Calculated properties

With PBEsol, we obtain for chalcopyrite MgSiP2 (uniaxial strain ε = +1.6% along [001]) a min. optical phonon freq. at Γ (imag. as negative) of 113.7 1/cm.
With revTPSS, we obtain for MgIn (P4/mmm) (+1% biaxial strain in the (110) plane) a theoretical bandgap energy of 0.0 eV.
Calculations on RbI (P63/mmc, no. 194) (P = 1 GPa) with PBE+D3 yield an atomic volume of 48 Å3/atom. Experimentally, RbI (Fm-3m) at ambient pressure has a volume of 49.21 Å³/atom (diffraction).
Calculations on macedonite (PbTiO3) with PBEsol yield an atomic volume of 13 Å3/atom. Experimentally, it has a volume of 12.63 Å³/atom (diffraction).
Calculations on ordered Ga0.75Al0.25As (Pm, no. 6) (+2% (001) biaxial strain) with PET-MAD-S 1.6 (machine-learned potential) yield an atomic volume of 24 Å3/atom.
Calculations on NbFeCo3Cu3 (P-4m2, no. 115) with PBEsol yield an atomic volume of 12 Å3/atom.
With WC, we obtain for CsBaI3 (Pnma) a theoretical bandgap energy of 3.6 eV.
Calculations on ZnIn2SiO6 (I4/m) with LDA yield an average electron effective mass of 0.30 mₑ.
With rVV10, we obtain for ordered W0.25Mo0.75Se2 (P-6m2, no. 187) an E_f of -0.6 eV atom⁻¹.
With GLLB-SC, we obtain for an ultrathin sheet of ordered In0.5Ga0.5S (-0.5% uniaxial strain along the shortest lattice vector) (remark: doubtful) a directionally averaged hole effective mass (harmonic mean) of 3.601 mₑ.
Calculations on TiAs (Fm-3m, no. 225) with LDA (remark: without LO-TO splitting) yield an ω_max(Γ) of 287 1/cm.
Calculations on ordered Mg0.625Zn0.375O (R3m, no. 160) (-1% (0001) biaxial strain) with PBE yield an atomic volume of 10 Å3/atom.
With PBE, we obtain for TiCo2NiSi2 (Pmc21) (-3% uniaxial strain along [100]) a mean density of states in a window of roughly ±0.4 eV centred on EF of 0.665 states/eV per atom.
Calculations on h-MgO with r2SCAN yield a theoretical minimum direct band gap of 3.856 eV. In the lab, MgO (Fm-3m) shows a band gap of 7.7 eV (direct, optical).
Calculations on Li2TaNbO6 (Fm-3m) (at 2.5 GPa) with r2SCAN yield a theoretical bandgap energy of 2.5 eV.
Calculations on CdHgPBr (Pmm2, no. 25) (P = 4 GPa) with SevenNet-l3i5 (machine-learned potential) (remark: doubtful: it relaxed to a cell whose proportions differ from the given one's by over 8%) yield an atomic volume of 28 Å3/atom.